| Formula | Functional | V/N [Å³/atom] | experiment |
|---|---|---|---|
| rocksalt LiF | PBEsol | 8.0 | volume 8.17 Å³/atom (diffraction) |